Simulation summary

r2SCAN meta-GGA predicts that Na$_3$H(OH)$_2$ in Cm has a bulk modulus of 32 GPa.
r2SCAN meta-GGA predicts that Mg$_2$HgF$_6$ in P$\bar{3}$1m has a bulk modulus of 86 GPa.
r2SCAN+rVV10 predicts that K$_3$AgTe$_2$ in Ibam has a bulk modulus of 16 GPa.
r2SCAN meta-GGA gives YbCuAs in P6$_3$/mmc a bulk modulus of 78 GPa.
r2SCAN+rVV10 gives NaBa$_4$Nb$_3$S$_{12}$ in P1 a bulk modulus of 26 GPa.
Experimentally, GaF3 (R-3c) has a bulk modulus of 28 GPa (powder, angle-dispersive X-ray diffraction up to 10 GPa). r2SCAN meta-GGA predicts that α-gallium fluoride has a bulk modulus of 43 GPa.
r2SCAN+rVV10 gives RbScSn2O6 in C2/m a bulk modulus of 84 GPa.
r2SCAN meta-GGA predicts that YbAg$_2$ in Imma has a bulk modulus of 64 GPa.
r2SCAN meta-GGA gives BaZn$_3$S$_4$ in I$\bar{4}$m2 a bulk modulus of 68 GPa.
r2SCAN meta-GGA gives YZnAsO in R$\bar{3}$m a bulk modulus of 98 GPa.
As measured, HgGa2S4 (I-4) has a bulk modulus of 48.1 GPa (defect chalcopyrite, powder, high-pressure experiment). r2SCAN+rVV10 predicts that defect chalcopyrite mercury thiogallate has a bulk modulus of 46 GPa.
r2SCAN meta-GGA predicts that Er$_3$NiSi$_3$ in C2/m has a bulk modulus of 107 GPa.
r2SCAN+U gives ScAlMoO$_6$ in Pbcn a bulk modulus of 204 GPa.
GGA-PBEsol predicts that CaSn in Cmmm has a bulk modulus of 44 GPa.
r2SCAN meta-GGA predicts that CaTl$_3$ in I4/mmm has a bulk modulus of 36 GPa.
r2SCAN meta-GGA gives Ba$_2$Ca(BO$_3$)$_2$ in C2/m a bulk modulus of 86 GPa.
r2SCAN meta-GGA gives D022 NbGa$_3$ a bulk modulus of 137 GPa.
r2SCAN meta-GGA predicts that orthorhombic LaScO3 in Pnma has a bulk modulus of 167 GPa.
r2SCAN+rVV10 gives NaGaTe2 in #33 a bulk modulus of 20 GPa.
r2SCAN meta-GGA predicts that NaBi$_2$InO$_6$ in R3 has a bulk modulus of 102 GPa.
r2SCAN+rVV10 gives potassium tribromide in R$\bar{3}$m a bulk modulus of 16 GPa.
r2SCAN meta-GGA predicts that ThMn$_2$B$_6$ in Immm has a bulk modulus of 208 GPa.
r2SCAN meta-GGA predicts that Li$_5$Pd$_4$Zn$_2$Ga$_7$ in P$\bar{3}$m1 has a bulk modulus of 91 GPa.
r2SCAN+rVV10 predicts that Tl$_4$Sn$_2$SiO$_3$(PO$_4$)$_2$ in P2$_1$ has a bulk modulus of 24 GPa.
r2SCAN meta-GGA gives Mo$_3$ZnGa$_2$B$_3$ in Cmcm a bulk modulus of 220 GPa.
r2SCAN meta-GGA gives Li$_6$O$_2$(O$_2$) in P3$_1$ a bulk modulus of 70 GPa.
GGA-PBEsol gives Dy2ZrS4 in Cmmm a bulk modulus of 78 GPa.
r2SCAN+rVV10 predicts that KCl3 in P21/c has a bulk modulus of 13 GPa.
r2SCAN+U gives Sm$_2$CoAlO$_6$ in R$\bar{3}$ a bulk modulus of 214 GPa.
As measured, BN (F-43m) has a bulk modulus of 369 GPa (cubic). r2SCAN meta-GGA gives cubic boron nitride a bulk modulus of 392 GPa.
In the lab, LiF (Fm-3m) shows a bulk modulus of 69.8 GPa (298 K, adiabatic). r2SCAN meta-GGA predicts that wurtzite lithium fluoride has a bulk modulus of 58 GPa.
r2SCAN+rVV10 predicts that LiAgBr2 in I-42d has a bulk modulus of 26 GPa.